| Compound | Space group | Case | Method | Remark | Result | experiment |
|---|---|---|---|---|---|---|
| As1 Li1 Zn1 | P4/nmm, No. 129 | - | r²SCAN | - | mean atomic volume 17.4 Å³/atom | - |
| Co2 La1 Mg1 | Pmma, No. 51 | - | GGA-PBEsol | the magnetic order is undecided | highest magnetic moment on any atom 1.31 μB; net magnetization 0.32 T; magnitude of the spin polarization at the Fermi level 36 %; energy gain of the FM state over the most stable alternative spin configuration 0.0 meV per magnetic atom | - |
| Re2Si | Pnma | - | r²SCAN | - | shear modulus 180 GPa; Young's modulus 454 GPa | - |
| B2 C2 Mg1 | Pnnm, No. 58 | - | r²SCANh | - | ΔH$_f$ -0.23 eV/atom | - |
| Hf2Mn4InGa2C3 | Cmcm | double counting: fixed, bands: r2scan, kelvin: 600 | r²SCAN+DMFT at 600 K with a fixed double counting, paramagnetic | - | gap in the paramagnetic DMFT spectral function 0.0 eV; maximum single-axis long-lived local moment of the paramagnetic phase from DMFT 0.80 μB; highest DMFT-calculated instantaneous local moment along the quantization axis 2.14 μB | - |
| (201)-oriented post-aragonite BaCO$_3$ surface | - | - | r²SCAN | - | E$_{surf}$ 0.47 J m⁻² | - |
| (0001)-oriented Br1 Pb2 Sb1 surface | R$\bar{3}$m, No. 166 | - | r²SCAN | - | E$_{surf}$ 0.22 J m⁻² | - |
| TcNi2B2 | C2/m | (001) surface, no spin | r²SCAN | - | vacuum work function 5.18 eV | - |
| Cs8 Ga7 H4 O20 Tc1 | P1, No. 1 | - | r²SCAN+rVV10 | - | calculated bandgap energy 1.88 eV | - |
| VRuRhIr | Pmmm | - | r²SCAN | - | mean atomic volume 13.6 Å³/atom | - |
| Cu2 Ga3 | P4/mmm, No. 123 | - | r²SCAN | - | shear modulus 32.1 GPa; Young's modulus 87.1 GPa | - |
| Au1 Ga3 O6 | P2/m, No. 10 | - | r²SCAN+rVV10 | - | magnetization M 0.00 μB/atom | - |
| Bi1 Ni2 O6 Ti1 | P31c, No. 159 | - | r²SCAN+U+rVV10 | - | magnetization M 0.00 μB/atom | - |
| N3 P1 W1 | P$\bar{6}$m2, No. 187 | - | r²SCAN+rVV10 | - | calculated bandgap energy 1.19 eV | - |
| Ge1 Hf1 O6 Zn2 | C2/m, No. 12 | - | HSE06 | - | magnetization M 0.00 μB/atom | - |
| B4 Cr1 Mo1 | P3m1, No. 156 | double counting: fixed, bands: r2scan, kelvin: 600 | r²SCAN+DMFT at 600 K with a fixed double counting, paramagnetic | - | gap in the paramagnetic DMFT spectral function 0.0 eV; maximum single-axis long-lived local moment of the paramagnetic phase from DMFT 1.01 μB; highest DMFT-calculated instantaneous local moment along the quantization axis 2.15 μB | - |
| Mo1 O1 | P$\bar{4}$m2, No. 115 | - | r²SCAN+U | - | highest magnetic moment on any atom 1.67 μB; net magnetization 0.00 T; magnitude of the spin polarization at the Fermi level 0.00 %; energy gain of the FM state over the most stable alternative spin configuration -246 meV per magnetic atom | - |
| As2 Cu2 Zn1 | Cmcm, No. 63 | - | r²SCAN+rVV10 | - | mean atomic volume 16.9 Å³/atom | - |
| YHfNi2Si2 | P-6m2 | - | r²SCAN | - | shear modulus 84 GPa; Young's modulus 210 GPa | - |
| S4 Sc2 Yb1 | Pnma, No. 62 | - | HSE06 | - | mean atomic volume 20.8 Å³/atom | - |
| CsRb2In6 | P4/mmm | - | r²SCAN | - | density 4.21 g cm⁻³; E$_{hull}$ (compound itself excluded from the hull) 49 meV atom⁻¹; atomization energy per atom 2.07 eV/atom; DOS at E$_F$ 0.20 per eV per atom | - |
| ZnMn3Te4 | P4/nmm | - | r²SCAN+rVV10 | - | ΔH$_f$ -0.52 eV/atom | - |
| Am1 La5 Pu1 Th8 | P3m1, No. 156 | - | r²SCAN | - | ΔH$_f$ 0.01 eV/atom | - |
| CaB3O4(OH)3 | P21/c | - | r²SCAN0 | - | mean atomic volume 8.6 Å³/atom | volume 8.75 Å³/atom (diffraction) |